Simulation summary

1. CaFe$_{5}$O$_{7}$ [Cmcm, no. 63]: r2SCAN+U B/G ratio 2.48, longitudinal sound velocity v$_{L}$ 6.88 km/s, transverse elastic wave velocity v$_{t}$ 3.52 km/s, average elastic wave velocity v$_{m}$ 3.94 km/s, Debye temperature T$_{D}$ 532 K, minimal lattice thermal conductivity (k$_{min}$) 1.6 W/(m·K)
2. Ag$_{3}$TeSe$_{3}$Br [R3m, no. 160]: HSE06 calculated VBM–CBM gap 1.66 eV
3. YNi$_{3}$Si$_{2}$ [P6/mmm, no. 191]: r2SCAN d ln M/d ln V 1.44, bulk modulus (K) 162 GPa
4. ScHf$_{3}$Co$_{2}$ [Pmc2$_{1}$, no. 26]: r2SCAN Sc-site V$_{zz}$ -0.78 ×10²¹ V/m², asymmetry parameter of the electric field gradient at Sc 0.12, magnitude of the Sc quadrupole coupling constant 4.13 MHz, highest-frequency Sc NQR line 0.883 MHz
5. Ba$_{2}$AuZn$_{7}$ [P-4m2, no. 115]: r2SCAN average net Bader charge per Ba atom 1.25 e, average net Bader charge per Au atom -0.91 e, average net Bader charge per Zn atom -0.23 e
6. SnGeO$_{3}$ [R-3, no. 148]: HSE06 calculated E$_{g}$ (direct) 3.94 eV, calculated E$_{gap}$ with SO coupling 2.80 eV, calculated lowest direct energy gap with spin–orbit effects 3.93 eV
7. AcGeBO$_{5}$ [P3$_{1}$21, no. 152]: r2SCAN calculated E$_{g}$ (direct) 4.63 eV, calculated E$_{gap}$ with SO coupling 4.63 eV
8. Sr2PdZn2 [Amm2]: r2SCAN calculated VBM–CBM gap 0.00 eV
9. Ti$_{2}$Rh$_{9}$Sn [P4/mmm, no. 123]: r2SCAN reflectance dip wavelength 580 nm, dip reflectivity R$_{dip}$ 64 %
10. NiPdVSe$_{4}$ [Imma, no. 74]: r2SCAN number of electrons in occupied 4p states per Se atom 4.5, occupied Se 4p band center relative to the Fermi level -3.61 eV
11. La$_{4}$Cu [I4/m, no. 87]: r2SCAN C$_{abs}$/V of a small sphere in water (400–700 nm) 18 μm²/μm³, C$_{abs}$/V of a small sphere in water (700–1350 nm) 4.0 μm²/μm³
12. P2Te4O13 [P21/c]: r2SCAN+rVV10 atomic volume 13.7 Å³ per atom; vs measured: volume 13.76 Å³/atom (diffraction)
13. Ti$_{3}$RhP$_{2}$ [P-4m2, no. 115]: r2SCAN 450 nm reflectance 53 %, 550 nm reflectance 57 %, 633 nm reflectance 56 %, 650 nm reflectance 58 %
14. ZnIn2Se3S [P1]: r2SCAN+rVV10 conduction-band density-of-states effective mass 0.16 m_0, effective density of states in the conduction band at room temperature 1.7e+18 per cm³, gap to the next-higher conduction band 1.41 eV, effective mass (holes) 0.71 m_0, hole DOS mass m$_{dh}$ 1.4 m_0, VB effective density of states at room temperature 4.4e+19 per cm³
15. Ba$_{2}$PdPtCu$_{6}$ [R-3m, no. 166]: r2SCAN C$_{abs}$/V of a small sphere in water (400–700 nm) 20 μm²/μm³, C$_{abs}$/V of a small sphere in water (700–1350 nm) 4.0 μm²/μm³
16. TbAu3Al7 [R-3c]: r2SCAN absorptive part of the interband relative permittivity at 3 eV 22, absorptive part of the interband relative permittivity at 5 eV 7.1